First-principles data

GGA-PBEsol run on zircon-type LuVO4 in I41/amd finished: a = 7.007 angstrom, c = 6.176 angstrom, ρ_calc = 6.351 g/cm³, mean NN distance = 1.794 angstrom, shortest V–X distance (X any atom) = 1.706 angstrom [measured: a = 7.025, c = 6.235 Å (powder), density = 6.23 g/cm³ (zircon type)]
r²SCAN run on MgCdHg2Te4 in I-42m finished: hole eff. mass (directional harmonic avg.) = 0.164 m0
WC run on Rh2Sn3Ge in Fmm2, on the lattice of Rh2InSn3 finished: calculated bandgap = 0.0 eV
HSE run on CdHgZn2Te4 in Cm, +2% uniaxial strain along [100] finished: a = 15.17 angstrom, cell parameter along the b axis = 4.471 angstrom, c = 7.753 angstrom, ρ_calc = 6.127 g/cm³, mean NN distance = 2.715 angstrom, shortest Cd nearest-neighbour distance = 2.821 angstrom